DFT results

Task: estimate the GFN1-xTB (tight binding) result for B20 CoSi (space group P213) (-1.2% uniaxial strain along [110]).
Answer: mean atomic volume 11.4 Å³ per atom

Task: estimate the DFT-LDA result for Na2ZnCl4 (space group Cmmm).
Answer: mean atomic volume 21.7 Å³ per atom

Task: estimate the HSE12s result for InBSb2 (space group P-4m2) (+2% uniaxial strain along [100]).
Answer: mean atomic volume 25.7 Å³ per atom

Task: estimate the HSE06 hybrid DFT result for Ti₅Ru (space group Cmmm).
Answer: mean atomic volume 16.2 Å³ per atom

Task: estimate the HSE06 hybrid DFT result for ordered BeZn₁.₅Cd₀.₅S₂Te (space group P1).
Answer: mean atomic volume 21.4 Å³ per atom

Q: What does r2SCAN+D3(BJ) give for strontium monotelluride (SrTe) (space group P6₃/mmc) (at 1.5 GPa)?
A: The mean atomic volume is 36.0 Å³ per atom.

Task: estimate the PET-OMAD-S (machine-learned potential) result for CaYSe₂ (space group P4/mmm).
Answer: mean atomic volume 23.7 Å³ per atom

Q: What does PET-OMAD-S (machine-learned potential) give for ordered HgSe₀.₅Te₀.₅ (space group P3m1) (+2.25% [1-100] uniaxial strain)?
A: The mean atomic volume is 31.9 Å³ per atom.

Q: What does WC give for silicon(IV) oxide (SiO₂) (space group P6₃22)?
A: The mean atomic volume is 15.1 Å³ per atom.
As measured, SiO2 (P3221) has a volume of 12.56 Å³/atom (298 K, diffraction).

Q: What does PET-MAD-S 1.6 (machine-learned potential) give for ordered Mg₀.₅Zn₀.₅O (space group P3m1) (SL with (m, n) = (1, 1))?
A: The mean atomic volume is 11.8 Å³ per atom.

Task: estimate the r2SCAN+SOC result for Sr₂PdCu (space group R3m).
Answer: mean atomic volume 32.3 Å³ per atom

Q: What does r2SCAN meta-GGA give for LaInS₂ (space group Pmma)?
A: The mean atomic volume is 25.5 Å³ per atom.

Task: estimate the PET-MAD-S 1.6 (machine-learned potential) result for Pb2Zn3S3Se2 (space group R3m).
Answer: mean atomic volume 25.8 Å³ per atom

Task: estimate the r2SCAN meta-GGA result for Ba₂ZnGe (space group Amm2).
Answer: mean atomic volume 34.4 Å³ per atom

Q: What does r2SCAN meta-GGA give for CaZnGeH (space group P4/nmm)?
A: The mean atomic volume is 16.3 Å³ per atom.

Q: What does DFT (PBEsol) give for ordered Na₀.₅Li₀.₅HgI₃ (space group Cm)?
A: The mean atomic volume is 36.7 Å³ per atom.

Q: What does HSE06 hybrid DFT give for ordered Sc₀.₅Ga₀.₂₅Al₀.₂₅N (space group P4/mmm) (at 1.5 GPa)?
A: The mean atomic volume is 10.2 Å³ per atom.

Task: estimate the PET-OMAD-S (machine-learned potential) result for SnSi₂Ge₃ (space group P3m1).
Answer: mean atomic volume 23.5 Å³ per atom

Q: What does DFT-LDA give for hexagonal trisodium phosphide?
A: The mean atomic volume is 21.9 Å³ per atom.
Experimentally, it has a volume of 23.32 Å³/atom (165 K, diffraction).

Q: What does r2SCAN-L give for PtIr₂Cu₃ (space group P-6m2) (biaxially strained by +1.5% in the (0001) plane)?
A: The mean atomic volume is 13.9 Å³ per atom.

Task: estimate the SevenNet-l3i5+D3(BJ) (machine-learned potential) result for AsOF (space group P21).
Answer: mean atomic volume 16.9 Å³ per atom

Q: What does DFT (PBEsol) give for TaSnSe₂ (space group P-6m2) (-1.5% [1-100] uniaxial strain)?
A: The mean atomic volume is 22.7 Å³ per atom.

Q: What does DFT (PBEsol) give for BiTeF (space group P6₃mc)?
A: The mean atomic volume is 26.6 Å³ per atom.

Task: estimate the HSE06 hybrid DFT result for SnSi3 (space group Imm2).
Answer: mean atomic volume 23.3 Å³ per atom